Calculated properties

1. Ta2W2Mo3 (space group C2/m), -0.8% biaxial strain in the (001) plane: DFT (r2SCAN) unit cell dimension a 18.17 Å, b-axis lattice constant 4.481 Å, unit cell dimension c 2.806 Å, D_calc 14.87 g cm⁻³, mean distance to the closest neighbouring atom 2.732 Å, minimum distance from Ta to its nearest neighbors 2.730 Å
2. trigonal ordered InAs0.5Sb0.5 (space group P3m1): DFT-PBEsol unit cell dimension a 4.449 Å, unit cell dimension c 7.327 Å, D_calc 5.637 g cm⁻³, mean distance to the closest neighbouring atom 2.689 Å
3. orthorhombic InI (space group Cmcm), at p = 6 GPa: DFT (r2SCAN) unit cell dimension a 4.633 Å, b-axis lattice constant 12.00 Å, unit cell dimension c 4.418 Å, D_calc 6.534 g cm⁻³, mean distance to the closest neighbouring atom 3.114 Å, minimum distance from I to its nearest neighbors 3.114 Å [observed: InI (Cmcm): a = 4.763, b = 12.781, c = 4.909 Å (diffraction, on the paper's own axes); InI (Cmcm) at ambient pressure: density 5.32 g/cm³]
4. tetragonal RuCoNi2Si8 (space group P4mm), biaxially strained by +1% in the (001) plane: DFT-PBE unit cell dimension a 3.874 Å, unit cell dimension c 10.98 Å, D_calc 5.058 g cm⁻³, mean distance to the closest neighbouring atom 2.346 Å, minimum distance from Si to its nearest neighbors 2.303 Å, maximum distance from Si to its first-shell neighbors 3.006 Å
5. WMo3S7Te (space group P3m1), -2% biaxial strain in the (0001) plane: PBE+D3(BJ) unit cell dimension a 3.125 Å, unit cell dimension c 24.78 Å, D_calc 6.526 g cm⁻³, mean distance to the closest neighbouring atom 2.418 Å, minimum distance from Te to its nearest neighbors 2.695 Å, maximum distance from Te to its first-shell neighbors 2.695 Å
6. trigonal CoCuAl3 (space group P3m1), biaxially strained by -2% in the (11-20) plane: DFT-PBEsol unit cell dimension a 3.991 Å, unit cell dimension c 4.798 Å, D_calc 5.025 g cm⁻³, mean distance to the closest neighbouring atom 2.367 Å, minimum distance from Al to its nearest neighbors 2.335 Å, maximum distance from Al to its first-shell neighbors 3.061 Å
7. rhombohedral PbSiP2 (space group R3m), biaxially strained by -0.8% in the (0001) plane: PBE+D3(BJ) unit cell dimension a 3.704 Å, D_calc 4.921 g cm⁻³, mean distance to the closest neighbouring atom 2.338 Å, minimum distance from P to its nearest neighbors 2.192 Å, maximum distance from P to its first-shell neighbors 2.335 Å, relative change in the (0001) interplanar spacing 0.096 %
8. monoclinic PdTeSe (space group P21/c), [001] axis strained uniaxially by -0.8%: DFT-PBE unit cell dimension a 6.796 Å, b-axis lattice constant 6.358 Å, unit cell dimension c 6.445 Å, D_calc 7.467 g cm⁻³, mean distance to the closest neighbouring atom 2.587 Å, minimum distance from Te to its nearest neighbors 2.669 Å
9. BaCaW2O8 (space group I-4), at 15 GPa: DFT (r2SCAN) unit cell dimension a 5.261 Å, unit cell dimension c 11.14 Å, D_calc 7.247 g cm⁻³, mean distance to the closest neighbouring atom 1.888 Å
10. trigonal GaAl2Sb3 (space group P3m1): DFT-PBE unit cell dimension a 4.395 Å, unit cell dimension c 10.76 Å, D_calc 4.508 g cm⁻³, mean distance to the closest neighbouring atom 2.690 Å
11. hexagonal BaGdSi4N7 (space group P63mc): PBE+U unit cell dimension a 6.128 Å, unit cell dimension c 9.989 Å
12. monoclinic Ti2Ni2GeSi3 (space group Pm), [100] axis strained uniaxially by +2%: DFT-PBE unit cell dimension a 6.029 Å, b-axis lattice constant 2.879 Å, unit cell dimension c 6.538 Å, D_calc 5.413 g cm⁻³, mean distance to the closest neighbouring atom 2.430 Å, minimum distance from Ni to its nearest neighbors 2.311 Å
13. orthorhombic HfZr2TiO8 (space group C222), biaxially strained by -3% in the (001) plane: DFT-PBEsol unit cell dimension a 5.393 Å, b-axis lattice constant 10.08 Å, unit cell dimension c 5.771 Å, D_calc 5.684 g cm⁻³, mean distance to the closest neighbouring atom 1.996 Å, minimum distance from Ti to its nearest neighbors 1.956 Å
14. trigonal RuNi2Si6 (space group P-3m1): DFT-PBEsol unit cell dimension a 3.853 Å, unit cell dimension c 9.523 Å, D_calc 5.249 g cm⁻³, mean distance to the closest neighbouring atom 2.346 Å
15. L10 FePd: DFT-PBEsol unit cell dimension a 2.663 Å, unit cell dimension c 3.710 Å, D_calc 10.24 g cm⁻³, mean distance to the closest neighbouring atom 2.643 Å [observed: a = 2.73, c = 3.73 Å (L1_0, small primitive tetragonal cell)]
16. tetragonal NaLiSc2Te4 (space group P4/mmm): DFT-PBE unit cell dimension a 6.030 Å, unit cell dimension c 5.851 Å, D_calc 4.920 g cm⁻³, mean distance to the closest neighbouring atom 2.925 Å